Task: estimate the GGA-PBEsol result for HfMoN (space group P3m1).
Answer: volume 13 Å³/atom

Task: estimate the r²SCAN result for δ-hafnium nitride.
Answer: volume 12 Å³/atom
Experiment gives it a volume of 11.53 Å³/atom (diffraction).

Task: estimate the PBEsol+D3(BJ) result for zinc-blende BP (space group F-43m) (-1% uniaxial strain along [110]).
Answer: volume 11 Å³/atom
In the lab, unstrained BP (F-43m) shows a volume of 11.77 Å³/atom (diffraction).

Task: estimate the PET-OMAD-S (machine-learned potential) result for rock-salt ScN (space group Fm-3m) (at 3 GPa).
Answer: volume 11 Å³/atom
Measurements on ScN (Fm-3m) at ambient pressure find a volume of 10.94 Å³/atom (diffraction).

Task: estimate the r²SCAN result for cubic indium phosphide (space group F-43m).
Answer: volume 26 Å³/atom
When it is measured, the volume is 25.03 Å³/atom (diffraction).

Task: estimate the optB88-vdW result for fcc calcium (space group Fm-3m) (at a pressure of 0.5 GPa).
Answer: volume 39 Å³/atom
As measured, Ca (Fm-3m) at ambient pressure has a volume of 43.63 Å³/atom (299 K, diffraction).

Q: What does rSCAN give for B1 rubidium fluoride (at a pressure of 2 GPa)?
A: The volume is 21 Å³/atom.
Experiment gives RbF (Fm-3m) at ambient pressure a volume of 22.43 Å³/atom (diffraction).

Q: What does r²SCAN give for D022 titanium trialuminide?
A: The volume is 16 Å³/atom.

Task: estimate the DFT-LDA result for antifluorite magnesium plumbide.
Answer: volume 25 Å³/atom
Experiment gives it a volume of 26.38 Å³/atom (293 K, diffraction).

Task: estimate the PBEsol+D3 result for lithium calcium germanate (Li2CaGeO4) (space group I-42m).
Answer: volume 11 Å³/atom
When it is measured, the volume is 10.89 Å³/atom (diffraction).

Q: What does revPBE give for CsS2 (space group I4/mmm)?
A: The volume is 40 Å³/atom.

Q: What does GGA-PBE give for AlSb (space group F-43m) (-3% uniaxial strain along [110])?
A: The volume is 30 Å³/atom.
In the lab, unstrained AlSb (F-43m) shows a volume of 28.86 Å³/atom (diffraction).